| formula | symmetry | system | theory | result | expt. |
|---|---|---|---|---|---|
| YSc4In2N7 | Cm | - | PBEsol | length of lattice vector a 14.11 Å; lattice constant b 3.253 Å; c 7.902 Å; mass density 5.874 g/cc; ⟨d_NN⟩ 2.244 Å; angle β between the conventional lattice vectors a and c 111.7 ° | - |
| VSn2 | Fddd | - | PBE | length of lattice vector a 5.522 Å; lattice constant b 9.502 Å; c 18.77 Å; mass density 7.779 g/cc; ⟨d_NN⟩ 2.797 Å; shortest interatomic distance 2.749 Å | a = 5.485, b = 9.488, c = 18.667 Å (diffraction, on the paper's own axes) |
| Bi3SbTe6 | - | iodine substituting for tellurium (site 3 of 6) in a sheet, sublattice concentration 1/12 | PBE | length of lattice vector a 4.493 Å; lattice constant b 7.679 Å; out-of-plane distance between the outermost atoms 7.541 Å; average bond length at the dopant site (6 nearest neighbors) 3.382 Å; per-atom area change ΔA/A_0 2.991 % | - |
| Cs2SnBr2I4 | Imm2 | - | PBE | length of lattice vector a 8.416 Å; lattice constant b 11.80 Å; c 8.342 Å; mass density 4.216 g/cc; ⟨d_NN⟩ 3.101 Å; shortest interatomic distance 2.671 Å | - |
| AlPO4 | P2_1 | - | PBE | length of lattice vector a 5.085 Å; lattice constant b 8.504 Å; c 5.161 Å; mass density 2.084 g/cc; ⟨d_NN⟩ 1.579 Å; angle β between the conventional lattice vectors a and c 119.5 ° | AlPO4 (berlinite (trigonal), P3121): density = 2.62 g/cm³ (from lattice parameters) |
| Ni3Sn2Bi2 | C2/m | - | r2SCAN | length of lattice vector a 12.50 Å; lattice constant b 4.100 Å; c 5.476 Å; mass density 10.21 g/cc; ⟨d_NN⟩ 2.644 Å; angle β between the conventional lattice vectors a and c 105.4 ° | - |
| LaYO3 | Cm | nitrogen substituting for oxygen (next to 1 La and 2 Y), with 5.56% nitrogen | PBE | length of lattice vector a 13.71 Å; lattice constant b 3.789 Å; c 9.178 Å; average bond length at the dopant site (3 nearest neighbors) 2.360 Å; volume change per atom 0.745 % | - |
| ordered InSe0.5S0.5 | P-6m2 | zinc substituting for indium (next to 1 In and 3 S), with 25% zinc | PBE+D3(BJ) | length of lattice vector a 3.933 Å; c 15.54 Å; average bond length at the dopant site (4 nearest neighbors) 2.410 Å; volume change per atom -5.335 % | - |
| Li2Se | Immm | with +0.5% equibiaxial strain applied parallel to (110) | PBE | length of lattice vector a 4.237 Å; lattice constant b 4.267 Å; c 6.035 Å | - |
| CdI2-type HfSe2 | - | nitrogen substituting for selenium, sublattice concentration 1/18 | PBE+D3(BJ) | length of lattice vector a 3.687 Å; c 6.100 Å; average bond length at the dopant site (3 nearest neighbors) 2.041 Å; volume change per atom -2.329 % | - |
| Si2CGe | P3m1 | - | PBE | length of lattice vector a 3.469 Å; c 5.976 Å; mass density 3.755 g/cc; ⟨d_NN⟩ 2.053 Å; shortest interatomic distance 1.924 Å | - |
| Cd6S5Te | P3m1 | lithium substituting for cadmium (site 4 of 6), with 4.17% lithium | PBEsol | length of lattice vector a 4.162 Å; c 20.60 Å; average bond length at the dopant site (4 nearest neighbors) 2.451 Å; volume change per atom -1.004 % | - |
| NbC | P-6m2 | - | PBEsol | length of lattice vector a 3.027 Å; c 2.860 Å; mass density 7.679 g/cc; ⟨d_NN⟩ 2.258 Å; average bond length from Nb to its 6 closest atoms 2.258 Å | NbC (face-centred cubic, Fm-3m): density = 7.82 g/cm³ |
| GaAl5Sb6 | P3m1 | Sn substituting for Al (site 1 of 5), 1 in 15 | r2SCAN | length of lattice vector a 4.401 Å; c 21.41 Å; average bond length at the dopant site (4 nearest neighbors) 2.871 Å; volume change per atom 1.685 % | - |
| TaC | P6_3mc | phosphorus substituting for carbon (site 1 of 2), sublattice concentration 1/16 | r2SCAN | length of lattice vector a 3.453 Å; c 11.11 Å; average bond length at the dopant site (4 nearest neighbors) 2.388 Å; volume change per atom 2.786 % | - |
| Cd2Zn2S3Se | Pmm2 | - | PBE | length of lattice vector a 4.038 Å; lattice constant b 4.062 Å; c 11.63 Å; mass density 4.621 g/cc; ⟨d_NN⟩ 2.442 Å; average bond length from Se to its 4 closest atoms 2.562 Å | - |
| GeSi2N4 | Pm | sulfur substituting for nitrogen (site 4 of 8), with 6.25% sulfur | PBEsol | length of lattice vector a 7.892 Å; lattice constant b 3.007 Å; c 7.836 Å; average bond length at the dopant site (3 nearest neighbors) 2.155 Å; volume change per atom 4.987 % | - |
| La4BiSb | I4mm | - | PBE | length of lattice vector a 4.686 Å; c 18.41 Å | - |
| Tl2SiF6 | Fm-3m | - | PBEsol | length of lattice vector a 8.398 Å | a = 8.58 Å |
| Cd4ZnSe4Te | Cm | - | PBE | length of lattice vector a 7.580 Å; lattice constant b 4.376 Å; c 18.14 Å | - |
| ordered Zr0.25Ti0.75O2 | Pm | tantalum substituting for titanium (site 3 of 3), sublattice concentration 1/6 | r2SCAN | length of lattice vector a 6.157 Å; lattice constant b 3.878 Å; average bond length at the dopant site (5 nearest neighbors) 1.928 Å; volume change per atom 3.272 % | - |
| HfTiSe2Te2 | P2/m | - | PBE+D3(BJ) | length of lattice vector a 6.295 Å; lattice constant b 3.661 Å; c 6.394 Å; mass density 7.210 g/cc; ⟨d_NN⟩ 2.655 Å; angle β between the conventional lattice vectors a and c 91.64 ° | - |
| LiBiHf2O6 | R3 | sodium substituting for lithium, sublattice concentration 1/4 | PBEsol | length of lattice vector a 5.608 Å; c 14.20 Å; average bond length at the dopant site (6 nearest neighbors) 2.466 Å; volume change per atom 1.039 % | - |
| TaSTe | R3m | - | PBE+D3(BJ) | length of lattice vector a 3.469 Å; c 19.20 Å; mass density 8.483 g/cc; ⟨d_NN⟩ 2.576 Å; mean interlayer distance 6.398 Å | - |
| TiHfCN | P4mm | zirconium substituting for hafnium (next to 4 C and 2 N), with 12.5% zirconium | r2SCAN | length of lattice vector a 3.154 Å; c 8.893 Å; average bond length at the dopant site (6 nearest neighbors) 2.261 Å; volume change per atom 0.351 % | - |
| MoFe2B4 | Immm | - | PBEsol | length of lattice vector a 2.962 Å; lattice constant b 3.062 Å; c 12.51 Å; mass density 7.344 g/cc; ⟨d_NN⟩ 1.931 Å; shortest interatomic distance 1.780 Å | a = 2.987, b = 3.097, c = 12.75 Å (single crystal, 293 K, single-crystal X-ray diffraction, on the paper's own axes) |
| Zr3Ni3Sb4 | I-43d | tin substituting for antimony, with 12.5% tin | r2SCAN | length of lattice vector a 9.104 Å; average bond length at the dopant site (3 nearest neighbors) 2.532 Å; volume change per atom 0.322 % | - |
| ordered Ga0.5Al0.5Sb | R3m | - | PBEsol | length of lattice vector a 4.338 Å; c 21.25 Å | - |
| ordered Ta0.5Nb0.5N | Pmm2 | oxygen substituting for nitrogen (next to 2 Nb and 4 Ta), with 12.5% oxygen | PBEsol | length of lattice vector a 2.872 Å; lattice constant b 2.929 Å; c 5.074 Å; average bond length at the dopant site (6 nearest neighbors) 2.242 Å; volume change per atom 0.297 % | - |
| InGaNAs | P3m1 | - | PBEsol | length of lattice vector a 3.746 Å; c 6.187 Å; mass density 6.039 g/cc; ⟨d_NN⟩ 2.131 Å; shortest interatomic distance 1.948 Å | - |
| Mg3Al2N4 | C2/c | - | r2SCAN | length of lattice vector a 9.855 Å; lattice constant b 7.221 Å; c 5.431 Å; mass density 3.143 g/cc; ⟨d_NN⟩ 1.970 Å; angle β between the conventional lattice vectors a and c 90.18 ° | Mg3Al2N4 (hexagonal): density = 3.05 g/cm³ |
| Heusler LiAg2Sn | - | rhodium substituting for silver, sublattice concentration 1/16 | PBE | length of lattice vector a 6.650 Å; average bond length at the dopant site (8 nearest neighbors) 2.793 Å; volume change per atom -1.532 % | - |